Calculated properties

Experiment gives ZnGeN2 (Pna21) a band gap of 3.4 eV (photoluminescence). We ran hybrid DFT (HSE06) on chalcopyrite zinc germanium dinitride and found that its calculated smallest direct gap is 3.017 eV. In experiments on unstrained SrSe (NaCl type, Fm-3m), the smallest direct gap is 4.47 eV (single crystal, 2 K, direct gap at X point). We ran DFT (PBEsol) on cubic SrSe (strontium monoselenide) (space group Fm-3m) (fixed BaSe cell) and found that its calculated smallest direct gap is 2.203 eV. We ran HISS on HfSe3 (space group P21/m) (-0.75% uniaxial strain along [010]) and found that its calculated smallest direct gap is 1.561 eV. When MgHgS2 (space group R-3m) is calculated with DD-RSH-CAM, the calculated smallest direct gap is 3.368 eV. When tetragonal NaGaO2 (sodium metagallate) (space group I-42d) is calculated with DFT-LDA, the calculated smallest direct gap is 2.756 eV. We ran evGW0@r2SCAN on trigonal Al2Tl2SSe3 (space group P3m1) ((0001)-plane biaxial strain: -1%) and found that its calculated smallest direct gap is 1.853 eV. When half-Heusler YPdSb (space group F-43m) ((001)-plane biaxial strain: -2.4%) is calculated with hybrid DFT (HSE06), the calculated smallest direct gap is 1.288 eV. We ran DD-r2SCANH on MgZnS2 (space group I-42d) (at 4 GPa) and found that its calculated smallest direct gap is 5.065 eV. We ran hybrid DFT (HSE06) on rhombohedral Rb4SeTe (space group R-3m) ((11-20)-plane biaxial strain: -1.2%) and found that its calculated smallest direct gap is 2.676 eV, its energy relative to the unstrained cell is 0.976 meV/atom and its mean in-plane stress, positive in tension is -0.275 GPa. We ran DFT (PBEsol) on Cs2TeO4 (space group I4/mmm) and found that its calculated smallest direct gap is 1.794 eV. When tetragonal LiLa2AuO2Se2 (space group P-4m2) is calculated with DFT (r2SCAN), the calculated smallest direct gap is 1.604 eV. We ran DFT-LDA on tetragonal LuMgNO (space group P4/mmm) and found that its calculated smallest direct gap is 0.718 eV. When tetragonal KNa2VO4 (space group I-42m) (under 5 GPa) is calculated with LDA+U, the calculated smallest direct gap is 4.014 eV. Measurements on GeO2 (rutile, P42/mnm) find a band gap of 4.68 eV (10 K, optical absorption). We ran hybrid DFT (HSE06) on GeO2 (space group Ima2) and found that its calculated smallest direct gap is 5.833 eV. We ran RS-DDH on monoclinic Cs2Cd2SSe2 (space group C2/m) ((100)-plane biaxial strain: +2%) and found that its calculated smallest direct gap is 2.853 eV. When SOCl2 (space group P21/m) (at 2 GPa) is calculated with TASK, the calculated smallest direct gap is 4.241 eV. When rhombohedral Cd2Hg2ZnSe5 (space group R3m) ((10-10)-plane biaxial strain: +2.4%) is calculated with hybrid DFT (HSE06), the calculated smallest direct gap is 0.441 eV, the energy relative to the unstrained cell is 7.868 meV/atom and the mean in-plane stress, positive in tension is 1.878 GPa. We ran DD-RSH-CAM on Li2BaSnO4 (space group I-42m) and found that its calculated smallest direct gap is 6.165 eV. We ran hybrid DFT (HSE06) on monoclinic In2Al2NP3 (space group C2) and found that its calculated smallest direct gap is 1.334 eV. We ran hybrid DFT (HSE06) on CsKNa2S2 (space group P4mm) and found that its calculated smallest direct gap is 3.389 eV. When orthorhombic P4Se3 (tetraphosphorus triselenide) (space group Pnma) is calculated with DD-RSH-CAM, the calculated smallest direct gap is 2.843 eV. We ran HISS on rhombohedral In3GaO6 (space group R3) and found that its calculated smallest direct gap is 4.112 eV. When orthorhombic Ca2SnSe2S (space group Imm2) ((001)-plane biaxial strain: +2.25%) is calculated with TPSSh, the calculated smallest direct gap is 1.926 eV. We ran mBEEF on tetragonal La2O2ClI (space group P4mm) (remark: doubtful: it relaxed to a cell whose proportions differ from the given one's by over 8%) and found that its calculated smallest direct gap is 3.886 eV.